Computed values

According to r2SCAN meta-GGA, AcAlSiH (P3m1) has a formation energy per atom of -0.55 eV per atom.

At the r2SCAN meta-GGA level, TmH2 (Fm-3m) (remark: 4f moments left out) shows a net spin moment of 0.00 μ_B/atom.

At the r²SCAN+rVV10 level, SnCdTl2Te4 (No. 121) shows a ρ of 7.31 g/cm³, a formation energy with respect to competing phases of -17 meV per atom and a cohesive energy of 2.82 eV per atom.

At the r2SCAN meta-GGA level, Pd4Na3As4 (No. 47) shows a mean interband contribution to Im ε between 800 and 2500 nm of 29.3, an average 700–1350 nm optical absorption per particle volume for a small spherical nanoparticle in water of 9.1 μm² per μm³ and an average 400–700 nm optical absorption per particle volume for a small spherical nanoparticle in water of 28.8 μm² per μm³.

At the r2SCAN meta-GGA level, Bi2SeCl (No. 166) (temperature: 300, doping: 20) shows an n-type conductivity mass at 300 K and a doping level of 10²⁰ cm⁻³ of 0.33 m₀, a complexity factor (n-type, 10²⁰ carriers/cm³, 300 K) of 6.9, a (S²σ)_max for electron doping along the highest-PF axis (CRTA, τ = 10 fs, T = 300 K) of 23.8 μW/(cm K²), a hole m*_cond at p = 10²⁰ cm⁻³ and 300 K of 0.40 m₀, a p-type N_v*K* at 300 K and a carrier density of 10²⁰ cm⁻³ of 6.4 and a maximum p-type power factor along the best axis at 300 K (τ = 10 fs) of 22.3 μW/(cm K²).

According to r2SCAN meta-GGA, cubic K2SiF6 (Fm-3m) (remark: without LO-TO splitting) has a highest optical phonon frequency at Γ of 732 1/cm. Measurements on it find a highest zone-centre phonon of 740 cm⁻¹ (powder, infrared absorption in Nujol mull).

At the r2SCAN meta-GGA level, Be2ThGe2 (No. 164) shows a ρ of 7.04 g/cm³, a cohesive energy of 4.55 eV per atom and a Fermi-level density of states of 0.134 per eV per atom.

According to r2SCAN meta-GGA, Rh2O3(II)-type aluminum oxide has a static ε_r of 11.6. In the lab, Al2O3 (α, R-3c) shows a static permittivity of 10 (ceramic).

According to r2SCAN meta-GGA, ThRh (Cmcm) has a ρ of 11.99 g/cm³, a formation energy with respect to competing phases of -131 meV per atom, a cohesive energy of 6.69 eV per atom and a Fermi-level density of states of 0.58 per eV per atom.

At the r2SCAN meta-GGA level, scandium borate (No. 15) shows a formation energy per atom of -3.25 eV per atom.

According to HSE06 hybrid DFT, Ga3GeS3 (No. 166) has a calculated E_gap of 0.77 eV.

At the r²SCAN+rVV10 level, Cd2HgBr6 (No. 12) shows a net spin moment of 0.00 μ_B/atom.

According to r2SCAN meta-GGA, rubidium hexafluorotitanate (No. 164) has a ρ of 3.84 g/cm³, a formation energy with respect to competing phases of -56 meV per atom and a cohesive energy of 4.81 eV per atom. Measurements on it find a density of 3.6 g/cm³.

According to r²SCAN+rVV10, BiCaO2I (No. 107) has a cell volume per atom of 21.0 Å^3/atom.

According to DFT (PBEsol), NbZrC (No. 62) has a net spin moment of 0.00 μ_B/atom.

According to DFT (PBE), CoCeSi2 (No. 63) has a ρ of 6.31 g/cm³, a formation energy with respect to competing phases of -23 meV per atom, a cohesive energy of 5.41 eV per atom and a Fermi-level density of states of 0.89 per eV per atom.